Calculations on TaRuCoAl in #99 (at 6 gigapascals) with r²SCAN (remark: without LO-TO splitting) yield an ω<sub>max</sub>(Γ) of 394 cm-1.

With PBEsol, we obtain for Cu<sub>6</sub>ZnGe in #187 (+1.6% biaxial strain parallel to (0001)) a lattice parameter a of 5.240 Å, a unit cell dimension c of 4.144 Å, a ρ<sub>calc</sub> of 8.751 g/cm³, a mean nearest-neighbour distance of 2.562 Å, a minimum first-shell distance around Ge of 2.576 Å and a first-shell Ge bond distance (max.) of 2.620 Å.

Calculations on Cr<sub>2</sub>VAs<sub>2</sub>I<sub>2</sub> in #12 (+1% biaxial strain parallel to (001)) with PBEsol yield a magnetic moment of 1.27 μB per atom.

With PBE, we obtain for c-boron nitride (remark: doubtful: it includes the strain energy of another functional's geometry) a relative energy E<sub>rel</sub> (reference: P63/mmc structure) of 56.75 meV atom⁻¹.

Calculations on Ti<sub>6</sub>SeS<sub>5</sub> in #187 (-1.5% biaxial strain parallel to (0001)) with PW91 yield a calculated E<sub>gap</sub> of 0.00 eV.

Calculations on ordered Na<sub>0.25</sub>Rb<sub>0.75</sub>H in #47 (uniaxial [010] strain of +1%) with PBE yield a calculated E<sub>g</sub> (direct) of 2.382 eV.

Calculations on a sheet of VSSe with r²SCAN yield a magnetic moment of 0.33 μB per atom.

Calculations on rhombohedral KO3I in R3m with SevenNet-l3i5 (machine-learned potential) yield a mean atomic volume of 18.6 A^3/atom. Measurements on KO3I (P1) find a volume of 17.76 Å³/atom (diffraction).